Simulation summary

According to DFT (PBE), LaTiFe4Si4 (space group C2/m, no. 12) has a volume per atom of 14.6 Å^3/atom.
According to DFT (PBEsol), AuNiPdGe (space group P3m1, no. 156) (cell parameters taken from AuNiPdSn) (remark: doubtful) has an electronic DOS in a window of about ±0.2 eV centered on the Fermi energy of 0.539 states/eV per atom and a mean carrier speed at the Fermi energy of 4.022 10⁵ m/s.
At the HSE06@PBE level, Sn2GeSi3N8 (space group Pm, no. 6) (uniaxial [001] strain of -2.4%) shows a calculated E_g of 3.11 eV.
According to DFT (r2SCAN), Hf3ZrO8 (space group P1, no. 1) (biaxial ε_∥ = +0.75%, (001) plane) has a maximum first-shell bond length around hafnium of 2.251 angstrom and a lattice strain perpendicular to the (001) planes of -0.491 %.
At the DFT (PBEsol) level, NbW3CN3 (space group Cm, no. 8) shows a volume per atom of 12.2 Å^3/atom.
According to DFT (r2SCAN), AgCrZrTe4 (space group P2/m) (remark: doubtful: it includes the strain energy of another functional's geometry) has a heat of formation of -0.59 eV/atom.
According to MACE-MPA-0 (machine-learned potential), NbVCSi (space group P4/mmm, no. 123) has a B_0 of 177 GPa.
At the WC level, alpha-elemental tin shows a B_0 of 42 GPa. Experiment gives Sn (Fd-3m) a bulk modulus of 43 GPa (diamond cubic (alpha)).
According to DFT (PBE), a two-dimensional structure of BiSbSTe2 has a cell parameter a of 4.252 angstrom, an average nearest-neighbor distance of 2.952 angstrom and a vertical distance between the top and bottom atoms of 7.226 angstrom.
According to DFT (PBEsol), WRu4Ir (space group Amm2, no. 38) (uniaxial [100] strain of -3.6%, laterally clamped) has an average nearest-neighbor distance of 2.597 angstrom, a min. W–1NN distance of 2.590 angstrom and a maximum first-shell bond length around tungsten of 2.763 angstrom.
According to PET-OMAD-S (machine-learned potential), Na2ZrWS4 (space group P-6m2, no. 187) (biaxial ε_∥ = +1.5%, (11-20) plane) has a strain energy per atom of 2.968 meV per atom and an avg. in-plane stress (+ = tension) of 1.742 GPa.
At the DFT (r2SCAN) level, hexagonal cadmium(II) selenide shows a volume per atom of 29.0 Å^3/atom. Measurements on it find a volume of 28.05 Å³/atom (diffraction).
At the DFT (PBEsol) level, B2 MgPd shows a volume per atom of 15.5 Å^3/atom. When MgPd (Pm-3m) is measured, the volume is 15.19 Å³/atom (diffraction).
At the DFT-LDA level, Na2HCl (space group R-3m, no. 166) (biaxial ε_∥ = +2%, (0001) plane) shows a calculated E_g of 3.63 eV.
At the DFT (r2SCAN) level, Na2PdBr3Cl (space group Amm2, no. 38) shows a volume per atom of 26.9 Å^3/atom.
At the rev-vdW-DF2 level, Ta2Si4C5Ge (space group P3m1, no. 156) shows a volume per atom of 12.6 Å^3/atom.